Calculations on tetragonal La$_2$O$_5$S$_2$Zr$_2$ [I4/mmm, no. 139] with hybrid DFT (HSE06) yield a computed smallest direct gap of 3.27 eV and a computed band gap with SOC of 3.22 eV. Calculations on CaEuP2O7 [P-1] with hybrid DFT (HSE06) yield a computed smallest direct gap of 3.24 eV. Calculations on cubic Al$_2$ClF$_{25}$Sr$_{10}$ [Fd$\bar{3}$m, no. 227] with hybrid DFT (HSE06) yield a computed smallest direct gap of 8.31 eV and a computed band gap with SOC of 8.27 eV. With hybrid DFT (HSE06), we obtain for cubic As$_2$F$_{12}$Sr [Pm$\bar{3}$m, no. 221] a computed smallest direct gap of 7.26 eV and a computed band gap with SOC of 7.26 eV. Calculations on tetragonal Mn$_2$Na$_2$OSe$_2$ [I4/mmm, no. 139] with hybrid DFT (HSE06) yield a computed smallest direct gap of 3.13 eV. Calculations on orthorhombic CrLiS$_4$U [Imma, no. 74] with hybrid DFT (HSE06) yield a computed smallest direct gap of 1.44 eV. With hybrid DFT (HSE06), we obtain for rhombohedral BiNi$_2$O$_6$Sn [R3, no. 146] a computed smallest direct gap of 1.16 eV and a computed band gap with SOC of 0.76 eV. With hybrid DFT (HSE06), we obtain for trigonal Cl$_6$ZnZr [P$\bar{3}$1c, no. 163] a computed smallest direct gap of 4.65 eV and a computed band gap with SOC of 4.60 eV. With hybrid DFT (HSE06), we obtain for orthorhombic MgNpS$_5$Sr$_2$ [Cmc2$_1$, no. 36] a computed smallest direct gap of 2.58 eV. Calculations on monoclinic CrIn$_3$O$_6$ [P2$_1$/c, no. 14] with hybrid DFT (HSE06) yield a computed smallest direct gap of 2.50 eV. With r2SCAN+rVV10, we obtain for CsLa2CuSeS3 [Cmcm] a computed smallest direct gap of 1.21 eV. With hybrid DFT (HSE06), we obtain for monoclinic K$_2$NpRh$_2$Se$_6$ [C2/m, no. 12] a computed smallest direct gap of 1.83 eV. Calculations on Li2O2 [P-62m] with GW (G₀W₀@r2SCAN) yield a computed smallest direct gap of 7.15 eV, a quasiparticle weight at the valence band maximum of 0.80 and a quasiparticle weight at the conduction band minimum of 0.82. Experimentally, Li2O2 (P63/mmc) has an optical gap of 3.0 eV (powder, 295 K, UV/Vis diffuse reflectance). Calculations on CsIrPoO6 [Imma] with hybrid DFT (HSE06) yield a computed smallest direct gap of 0.37 eV. With hybrid DFT (HSE06), we obtain for SrBi2O4 [R-3m] a computed smallest direct gap of 3.63 eV, a computed band gap with SOC of 3.08 eV and a computed E$_g$^dir (with SOC) of 3.62 eV. With hybrid DFT (HSE06), we obtain for PbMn3Br8 [R-3m] a computed smallest direct gap of 4.20 eV and a computed band gap with SOC of 3.66 eV. Calculations on trigonal CdF$_9$K$_3$Ni$_2$ [P$\bar{3}$m1, no. 164] with hybrid DFT (HSE06) yield a computed smallest direct gap of 5.94 eV. Calculations on orthorhombic FeGeOS [P2$_1$2$_1$2$_1$, no. 19] with DFT (r2SCAN) yield a computed smallest direct gap of 0.74 eV. With DFT (r2SCAN), we obtain for TlBa2O3Br [P4/nmm] a computed smallest direct gap of 1.42 eV and a computed band gap with SOC of 0.39 eV. With hybrid DFT (HSE06), we obtain for monoclinic AcCoKO$_4$ [P2$_1$/m, no. 11] a computed smallest direct gap of 3.17 eV and a computed band gap with SOC of 3.16 eV. Calculations on triclinic C$_{13}$H$_{17}$NO$_2$Se [P$\bar{1}$, no. 2] with hybrid DFT (HSE06) yield a computed smallest direct gap of 3.01 eV and a computed band gap with SOC of 2.96 eV. With hybrid DFT (HSE06), we obtain for triclinic C$_{14}$H$_{14}$N$_2$NiO$_5$S$_2$ [P$\bar{1}$, no. 2] a computed smallest direct gap of 4.21 eV. With hybrid DFT (HSE06), we obtain for Ba2SnSbAs [P21/m] a computed smallest direct gap of 0.80 eV, a computed band gap with SOC of 0.27 eV and a computed E$_g$^dir (with SOC) of 0.76 eV. With hybrid DFT (HSE06), we obtain for tetragonal GaO$_6$V$_2$ [P4$_2$nm, no. 102] a computed smallest direct gap of 2.44 eV. Calculations on tetragonal AuCs$_2$H$_5$ [I4mm, no. 107] with hybrid DFT (HSE06) yield a computed smallest direct gap of 2.29 eV, a computed band gap with SOC of 2.31 eV and a computed E$_g$^dir (with SOC) of 2.31 eV. Calculations on monoclinic Au$_2$K$_2$NpSe$_4$ [C2/m, no. 12] with hybrid DFT (HSE06) yield a computed smallest direct gap of 1.19 eV. Calculations on rhombohedral GeMnNi$_2$O$_6$ [R3, no. 146] with hybrid DFT (HSE06) yield a computed smallest direct gap of 2.79 eV. With r2SCAN+rVV10, we obtain for Rb2NpO2Cl4 [C2/m] a computed smallest direct gap of 1.29 eV and a computed band gap with SOC of 0.95 eV. With hybrid DFT (HSE06), we obtain for orthorhombic NaNi$_4$O$_{12}$P$_3$ [Pnnm, no. 58] a computed smallest direct gap of 4.79 eV. With r2SCAN+rVV10, we obtain for triclinic C$_{12}$H$_{30}$N$_2$O$_{14}$ [P$\bar{1}$, no. 2] a computed smallest direct gap of 3.72 eV. With hybrid DFT (HSE06), we obtain for CsP3O8 [P-3] a computed smallest direct gap of 7.30 eV and a computed band gap with SOC of 7.16 eV. With hybrid DFT (HSE06), we obtain for orthorhombic Ag$_2$BaS$_4$Si [I222, no. 23] a computed smallest direct gap of 2.28 eV and a computed band gap with SOC of 1.96 eV. In experiments on Ag2BaS4Si (tetragonal, I-42m), the band gap is 2.2 eV. In experiments on Ag2BaS4Si (I-42m), the smallest direct gap is 2.7 eV (powder, diffuse reflectance).